| Compound | Symmetry | Case | Functional | Result | measured |
|---|---|---|---|---|---|
| CuAl3 | P4/mmm | - | rSCAN | density of states within about 0.2 eV of the Fermi level 0.278 states/eV per atom; mean Fermi velocity 11.69 10⁵ m/s | - |
| LiAu2 | P-3m1 | - | PBE+D3(BJ) | density of states within about 0.2 eV of the Fermi level 0.248 states/eV per atom; mean Fermi velocity 11.97 10⁵ m/s | - |
| PtNi3Sn2Si2 | Pm | - | SevenNet-l3i5 (machine-learned potential) | bulk modulus 132 GPa | - |
| Cu3AsSe4 | I-42m | at 3 gigapascals | LDA | volume 19.7 Å³ per atom | - |
| PbTaO3 | Pm-3m | - | SCAN | density of states within about 0.2 eV of the Fermi level 0.435 states/eV per atom | - |
| FePt3 | P4/mmm | - | PBEsol | volume 14.3 Å³ per atom | FePt3 (Pm-3m): volume 14.42 Å³/atom (diffraction) |
| Ba2ZrTiO6 | P4/mmm | +1% biaxial strain in the (100) plane, other dimensions held | rigid-ion Morse (force field) | lowest optical phonon at the zone centre (negative if imaginary) 100.4 cm⁻¹ | - |
| LiIn | Pm-3m | - | r2SCAN | density of states within about 0.2 eV of the Fermi level 0.285 states/eV per atom; mean Fermi velocity 12.98 10⁵ m/s | - |